NaSn4(PO4)3 (R3c): calculated and measured properties

Volume. In the lab it is 16.06 Å³/atom (293 K, diffraction). Calculations give 16.34 Å³/atom with r2SCAN and 15.46 Å³/atom with r²SCAN+rVV10.

Density. In the lab it is 4.099 g/cm³ (calculated from X-ray cell, X-ray diffraction). Calculations give 3.98 g/cm³ with r2SCAN and 4.2 g/cm³ with r²SCAN+rVV10.